First-principles data

Crystal	Space group	Case	experiment	Theory	Remark	Result
LiAgS2	Pnnm	-	-	PBEsol	-	me* 0.46 m0
Al3B5As8	No. 8	+1% biaxial strain in the (010) plane	-	r²SCAN	-	maximum first-shell bond length around aluminum 2.508 Å; (010) out-of-plane strain -0.450 %
Ga2PSb	R3m	-	-	revPBE+D3(BJ)	-	DOS within ~0.2 eV of EF 0.032 states/eV per atom
LiPd2Ga	Fm-3m	on the lattice of LiPd2Sn	-	PET-MAD-S 1.6 (machine-learned potential)	without LO-TO splitting	top zone-centre optical mode 327 cm⁻¹
WMo3Se2Te6	P3m1	+1.5% biaxial strain in the (0001) plane	-	rev-vdW-DF2	-	me* 0.78 m0
Ba3TaTi2O9	P4/mmm	-4.5% uniaxial strain along [100]	-	SevenNet-l3i5 (machine-learned potential)	-	volume per atom 13.4 Å3/atom
3C-SiC	F-43m	at 2.5 GPa	SiC (3C (zinc blende), F-43m) at ambient pressure: highest zone-centre phonon 797.5 cm⁻¹ (292 K, FTIR reflectance)	PBE	without LO-TO splitting	top zone-centre optical mode 787 cm⁻¹
HfZrN2	No. 187	-	-	PET-OMAD-S (machine-learned potential)	-	lowest zone-center optical phonon frequency (negative if imaginary) 151.4 cm⁻¹
Pt4GeSi	No. 12	at 3 GPa	-	PBEsol	-	theoretical Eg 0.00 eV
Ir3MnN	No. 221	-	-	MS2	not the ground state	net magnetic moment μ 0.95 Bohr magnetons per atom
TiO2	No. 152	-1.5% uniaxial strain along [0001]	-	PBE	-	E(ε) − E(0) 0.644 meV/atom; uniaxial normal stress (compression negative) -0.657 GPa
stishovite (SiO2)	P42/mnm	-	volume 7.77 Å³/atom (300 K, diffraction)	PBE	-	volume per atom 8.1 Å3/atom
Na8IrPtO8	No. 83	+3.6% uniaxial strain along [110], other dimensions held	-	PBEsol	doubtful: a missing or small moment may come from starting with too little spin, or none	DOS within ~0.4 eV of EF 0.778 states/eV per atom
Ba4Hf2ZrTiO12	No. 107	-1% uniaxial strain along [100]	-	PBE	-	volume per atom 14.4 Å3/atom
ZrTi3O8	No. 21	+1.5% uniaxial strain along [010], other dimensions held	-	PBEsol+U	doubtful	hole effective mass mh* harmonically averaged over directions 2.943 m0
In3GaSe2S2	No. 156	at 6 GPa	-	PBEsol+D3(BJ)+SOC	-	theoretical lowest direct bandgap 0.758 eV